Task: estimate the DFT (PBEsol) result for CdPbS2 [R-3m, No. 166] (remark: without LO-TO splitting).
Answer: highest-frequency Γ mode without LO–TO splitting 251 cm⁻¹

Task: estimate the revPBE result for TaWZrC3 [P3m1, No. 156] (remark: doubtful: it includes the strain energy of another functional's geometry).
Answer: formation energy -0.50 eV/atom

Q: What does DFT-LDA give for Ge2Ga2Te5 [R3m, No. 160] (remark: doubtful)?
A: The N(E) within ~0.2 eV of EF is 0.269 states/eV per atom.

Task: estimate the DFT (PBEsol) result for B4P3N [P-43m, No. 215].
Answer: formation energy -0.33 eV/atom

Task: estimate the DFT (PBEsol) result for LiInO2 (lithium indate) [R-3m, No. 166].
Answer: average volume per atom 10.9 A^3/atom

Q: What does DFT (PBEsol) give for TaScSr2O6 [Pmm2, No. 25]?
A: The crystal density is 6.246 g cm⁻³, the mean distance to the closest neighbouring atom is 2.120 Å, the a-axis length is 4.028 Å, the b-axis length is 8.138 Å, the cell parameter along the c axis is 4.032 Å and the mean distance between the scandium site and the 5 closest atoms is 2.037 Å.

Q: What does PET-MAD-S 1.6+D3(BJ) (machine-learned potential) give for PbZrN2 [P3m1]?
A: The frequency of the lowest Γ-point optical mode (negative values denote imaginary frequencies) is 69.05 cm⁻¹.

Q: What does DFT (PBE) give for Bi2GaTl [P4/mmm, No. 123] (at a pressure of 6 GPa)?
A: The average volume per atom is 26.4 A^3/atom.

Task: estimate the DFT (PBEsol) result for ZnMgO2 [Cm, No. 8] (+0.75% isotropic strain within the (001) plane).
Answer: average volume per atom 11.9 A^3/atom

Task: estimate the rev-vdW-DF2 result for Ge4SSe3 [Pm] (+1% uniaxial strain along [010]) (remark: doubtful).
Answer: reciprocal of the direction-averaged inverse hole effective mass 0.504 m_0

Task: estimate the r2SCAN+rVV10 result for GeCr2SiS6 [R3, No. 146] (remark: not the ground state).
Answer: average volume per atom 19.2 A^3/atom

Task: estimate the DFT (PBEsol) result for wurtzite ZnSe [P63mc] (+1% biaxial strain in the (0001) plane) (remark: without LO-TO splitting).
Answer: highest-frequency Γ mode without LO–TO splitting 213 cm⁻¹
In the lab, unstrained ZnSe (zinc blende, F-43m) shows a highest zone-centre phonon of 205 cm⁻¹ (powder, 300 K, Raman scattering).

Q: What does PET-OMat-S (machine-learned potential) give for HfPt2Si [P21/m, No. 11] (remark: doubtful: it relaxed to a cell whose proportions differ from the given one's by over 8%; without LO-TO splitting)?
A: The highest-frequency Γ mode without LO–TO splitting is 361 cm⁻¹.

Q: What does PET-MAD-S 1.6 (machine-learned potential) give for SnGe7Pb4 [Cm, No. 8]?
A: The G_VRH is 21.00 GPa and the aggregate Young's modulus Y (VRH) is 54.92 GPa.

Q: What does DFT (PBEsol) give for MoCrN2 [P3m1, No. 156] (in the unit cell of WMoN2) (remark: doubtful)?
A: The largest local spin magnetic moment μ_spin is 1.820 μ_B.

Task: estimate the DFT (PBE) result for Li4Br3Cl [Pm-3m, No. 221] (+3.38% [001]/[110] shear strain) (remark: doubtful).
Answer: reciprocal of the direction-averaged inverse hole effective mass 0.948 m_0

Q: What does HSE06 hybrid DFT give for MgTe [Fm-3m]?
A: The calculated bandgap energy is 1.09 eV.
Experiment gives MgTe (zincblende, F-43m) a band gap of 3.4 eV (direct, low temperature).

Q: What does DFT (PBEsol) give for SnIn5 [R32, No. 155] (-2% isotropic strain within the (0001) plane)?
A: The ε⊥ (normal to the (0001) plane) is 4.470 %.

Task: estimate the HSE06@PBE result for YIn2Al2N5 [Cm].
Answer: calculated Eg^dir 2.306 eV

Task: estimate the DFT (PBEsol) result for ZnSnTeSe [R3m, No. 160].
Answer: calculated bandgap energy 0.17 eV

Q: What does DFT (PBE) give for Y2Ba3S6 [I4/mmm, No. 139]?
A: The average volume per atom is 31.1 A^3/atom.

Task: estimate the PBE+D3(BJ) result for Al2PAs [R3m, No. 160].
Answer: calculated bandgap energy 1.41 eV

Q: What does DFT (PBEsol) give for LaLuO3 (lanthanum lutetium oxide) [P3m1, No. 156]?
A: The calculated bandgap energy is 4.03 eV.
When LaLuO3 (perovskite, Pnma) is measured, the optical gap is 5.6 eV.

Task: estimate the DFT-LDA result for Pb4S3Se [R-3m, No. 166] (under uniaxial strain of -2.4% in the [0001] direction, other dimensions fixed).
Answer: frequency of the lowest Γ-point optical mode (negative values denote imaginary frequencies) 43.83 cm⁻¹

Task: estimate the PBE+U result for Mn2KCsF8 [P4/n, No. 85].
Answer: average volume per atom 16.4 A^3/atom

Task: estimate the DFT (PBE) result for NbTaN2 [P-6m2, No. 187] (+2% uniaxial strain parallel to [0001]).
Answer: N(E) within ~0.2 eV of EF 0.053 states/eV per atom, E_strain 9.474 meV/atom and uniaxial stress σ (positive in tension) 14.22 GPa

Task: estimate the MACE-MPA-0 (machine-learned potential) result for Pb3Ti2SnO9 [Cm] (-1% uniaxial strain along [001]).
Answer: average volume per atom 14.7 A^3/atom

Task: estimate the DFT (PBE) result for NiFe [R-3m] (+0.8% biaxial strain in the (0001) plane).
Answer: ε⊥ (normal to the (0001) plane) -0.419 %

Q: What does DFT (PBE) give for HfTi3O8 [C2/m] (+0.8% uniaxial strain along [001])?
A: The a-axis length is 9.334 Å, the b-axis length is 6.074 Å, the cell parameter along the c axis is 4.745 Å, the crystal density is 5.557 g cm⁻³, the mean distance to the closest neighbouring atom is 1.974 Å and the distance from titanium to the closest atom in its first coordination shell is 1.951 Å.

Task: estimate the HSE06@PBE result for Cd2BiTaO6 [R-3].
Answer: calculated bandgap energy 3.12 eV

Q: What does Tersoff (force field) give for GeSi7 [I-42m, No. 121] (-0.5% isotropic strain within the (001) plane)?
A: The average volume per atom is 20.2 A^3/atom.

Q: What does DFT (PBEsol) give for Heusler Fe2MnSi (-1% uniaxial strain parallel to [111])?
A: The N(E) within ~0.2 eV of EF is 0.992 states/eV per atom, the average vF is 1.342 10⁵ m/s, the spin polarization P close to the Fermi level is 98.07 %, the largest local spin magnetic moment μ_spin is 2.383 μ_B, the E_strain is 1.528 meV/atom and the uniaxial stress σ (positive in tension) is -4.759 GPa.